crystal & symmetry & theory & result & expt. \\
\hline
Ca$_{10}$V$_6$O$_{25}$ & #174 & r2SCAN & atomic volume 14.3 Å^3/atom & - \\
KYNi$_2$P$_2$ & #194 & r2SCAN & atomic volume 19.3 Å^3/atom & - \\
Tl4SiS4 & P21/c & r²SCAN+rVV10 & formation energy from the elements -0.63 eV atom⁻¹ & - \\
HgCl$_2$ (mercuric chloride) & #62 & optB86b-vdW & atomic volume 27.2 Å^3/atom & volume 27.37 Å³/atom (diffraction) \\